First-principles data

With PBE+D3(BJ), we obtain for Sb2Sr2CaFe2O8 [I4/mmm, No. 139] a cell volume per atom of 13.8 Å^3/atom.
With PET-OMat-S (machine-learned potential), we obtain for SnCN2H5Br3 [Amm2, No. 38] (remark: doubtful: it relaxed to a cell whose proportions differ from the given one's by over 8%) a cell volume per atom of 18.6 Å^3/atom.
Calculations on Zn5S4Se [Cm, No. 8] with WC yield an E_f of -0.78 eV per atom.
Calculations on Pb2NCl [R-3m, No. 166] (at 3 gigapascals) with PBE yield a theoretical band gap Eg of 0.00 eV.
With PBE, we obtain for SnZnCu2S4 [I-42m, No. 121] (uniaxial strain ∥ [001]: -1%) a cell volume per atom of 20.4 Å^3/atom. In the lab, unstrained SnZnCu2S4 (I-4) shows a volume of 20.02 Å³/atom (293 K, diffraction).
Calculations on HfSe2 [P-3m1] (on the lattice of HfS2) with PBE+D3(BJ) yield a compression modulus of 70 GPa.
With LDA, we obtain for ZnV2O6 [C2] (+2.4% biaxial strain in the (001) plane) (remark: doubtful: this method may have relaxed the cell to another structure than the given one) a directionally averaged hole effective mass (harmonic mean) of 2.122 m0.
Calculations on corundum-type In2O3 [R-3c, No. 167] (biaxial ε∥ = -2%, (0001) plane) with PET-OMat-S (machine-learned potential) yield an E_strained − E_unstrained of 9.634 meV/atom and an average in-plane stress (tensile positive) of -5.865 GPa.
With r²SCAN, we obtain for Si [Ia-3] (at 4.5 GPa) (remark: without LO-TO splitting) a highest Γ-point phonon frequency of 494 cm-1. Experiment gives Si (diamond, Fd-3m) at ambient pressure a highest zone-centre phonon of 521 cm⁻¹ (Raman scattering).
Calculations on TiPbO3 [Amm2, No. 38] with HSE06 yield a theoretical band gap Eg of 3.36 eV.
Calculations on Li2O [Pn-3m, No. 224] with PBE yield a cell volume per atom of 12.1 Å^3/atom. In the lab, Li2O (Fm-3m) shows a volume of 8.26 Å³/atom (diffraction).
With PET-OMat-S (machine-learned potential), we obtain for SiGe [P6_3mc, No. 186] (biaxial ε∥ = -1.5%, (0001) plane) an E_strained − E_unstrained of 5.592 meV/atom and an average in-plane stress (tensile positive) of -2.781 GPa.